| Compound | Symmetry | System | Functional | Remark | Result | expt. |
|---|---|---|---|---|---|---|
| HfAu4 | I4/m | - | MS1 | doubtful: it includes the strain energy of another functional's geometry | E_f -0.51 eV atom⁻¹ | - |
| SrCa5Pt3Li3 | Cm | at 1 GPa | r2SCAN | - | V/N 27.3 Å³ per atom | - |
| Zr3As4 | No. 220 | - | r2SCAN | - | average DOS within approximately ±0.4 eV of the Fermi level 0.210 states/eV per atom | - |
| In3Rh2Ru | No. 139 | biaxial ε∥ = +2.25%, (001) plane | PET-MAD-S 1.6 (machine-learned potential) | - | energy relative to the unstrained structure 12.93 meV atom⁻¹; ⟨σ∥⟩ (tension positive) 5.599 GPa | - |
| BiAs3Se6 | No. 11 | - | PBEsol | - | electron effective mass 0.14 m₀ | - |
| PtIr3Ba2 | No. 166 | - | v2-sregTM | - | computed electronic band gap 0.00 eV | - |
| IrTi3 | No. 71 | - | SevenNet-0 (machine-learned potential) | - | V/N 16.1 Å³ per atom | IrTi3 (Pm-3n): volume = 15.64 Å³/atom (diffraction) |
| K2ZrBr5Cl | I4mm | - | PBEsol | doubtful | reciprocal of the direction-averaged inverse hole effective mass 1.002 m₀ | - |
| Cu2Rh5 | No. 71 | +2.4% axial strain in the [001] direction | r2SCAN+D3(BJ)-ATM | doubtful: the average over energy may be far from the value at the Fermi level itself, and can even change the other way | average DOS within approximately ±0.2 eV of the Fermi level 1.256 states/eV per atom | - |
| Fe6BGe2 | P-62m | - | HSE06 | doubtful | E_f -0.03 eV atom⁻¹ | - |
| LaBaS2F | No. 129 | - | rSCAN | - | computed minimum direct band gap 0.842 eV | - |
| FeGe2 | No. 123 | antiferromagnetic order between adjacent (100) planes | HSE06 | - | computed electronic band gap 0.00 eV | FeGe2 (I4/mcm): band gap = 0 eV (metallic, no gap) |
| Ti5Nb | Amm2 | - | PBEsol | - | V/N 16.7 Å³ per atom | - |
| HgCdS2 | No. 33 | biaxial ε∥ = +0.75%, (001) plane | DD-r2SCANH+SOC | - | computed electronic band gap 1.52 eV | - |
| Nb2FeSe6 | No. 12 | - | r2SCAN+rVV10 | - | average DOS within approximately ±0.2 eV of the Fermi level 0.206 states/eV per atom; near-EF spin polarization -7.68 %; maximum local spin moment 2.644 Bohr magnetons | - |
| Mg2Hg6S5Se3 | P3m1 | +1.2% biaxial strain in the (11-20) plane | r2SCAN | - | energy relative to the unstrained structure 1.579 meV atom⁻¹; ⟨σ∥⟩ (tension positive) 0.844 GPa | - |
| CaRuC | P4/nmm | at 6 GPa | r2SCAN | - | a-axis lattice constant 3.681 Å; c-axis lattice parameter 7.606 Å; density 4.934 g/cm3; average nearest-neighbor distance ⟨dNN⟩ 2.363 Å; shortest Ca–neighbor distance in the first coordination shell 2.960 Å; longest Ca bond length in the first coordination shell 3.282 Å | - |
| MnCuCl3I | No. 1 | - | r2SCANh | - | net magnetization 0.67 μ_B/atom | - |
| Ru3Ga | Fm-3m | on the lattice of Co3Ga | BEEF-vdW | - | average DOS within approximately ±0.2 eV of the Fermi level 1.115 states/eV per atom; Fermi velocity averaged over the Fermi surface 2.150 10⁵ m/s | - |
| Au2AgAsTe4 | No. 121 | - | PET-MAD-S 1.6 (machine-learned potential) | - | softest optical mode frequency at q = 0 (negative if unstable) 14.94 1/cm | - |
| K2ZrPoO6 | P4/mmm | P4/mmm order with 33% unlike pairs | r2SCAN | - | V/N 14.4 Å³ per atom | - |
| L12 FePd3 | Pm-3m | at 5 GPa | r2SCAN+SOC | - | net magnetization 1.10 μ_B/atom | FePd3 (Cu3Au type, Pm-3m) at ambient pressure: saturation moment per atom = 1 μB (approximate value) |
| Cu2RbCsF6 | No. 97 | under an applied pressure of 4 GPa | PBEsol+DMFT | - | largest screened d-shell local moment in the paramagnetic phase 0.959 Bohr magnetons; largest equal-time local magnetic moment of any d shell 0.981 Bohr magnetons | - |
| HgSn4Se5 | No. 87 | - | r2SCAN | - | density 6.686 g/cm3; average nearest-neighbor distance ⟨dNN⟩ 2.887 Å; a-axis lattice constant 9.514 Å; c-axis lattice parameter 5.873 Å; ⟨dNN⟩ (Hg site, 5-fold coordination) 3.035 Å | - |
| NbW2MoS8 | P3m1 | +2.4% uniaxial strain along [1-100] | N12 | - | average DOS within approximately ±0.4 eV of the Fermi level 0.202 states/eV per atom | - |
| Ru3As | No. 223 | - | MS-PBEl | - | V/N 14.1 Å³ per atom | - |
| Ga3Al3S6TeSe2 | No. 8 | biaxial ε∥ = +2%, (001) plane | r2SCANh | - | computed electronic band gap 1.60 eV | - |
| Ga2Ni3Sc | No. 194 | -2% axial strain in the [0001] direction | PET-OMat-S (machine-learned potential) | - | energy relative to the unstrained structure 2.575 meV atom⁻¹; uniaxial stress (tension positive) -3.082 GPa | - |
| HfU2 | No. 191 | - | LDA+SOC | without LO-TO splitting | maximum zone-center phonon frequency (no LO-TO splitting) 146 1/cm | - |
| BiSr2SbO6 | No. 148 | under an applied pressure of 8 GPa | rSCAN | - | electron effective mass 0.49 m₀ | - |
| MgCaPH | No. 166 | biaxial ε∥ = -1%, (0001) plane | r2SCAN | - | V/N 18.3 Å³ per atom | - |
| CoFeCu8 | No. 65 | - | r2SCAN | - | average DOS within approximately ±0.2 eV of the Fermi level 0.411 states/eV per atom; near-EF spin polarization -33.43 %; maximum local spin moment 3.036 Bohr magnetons | - |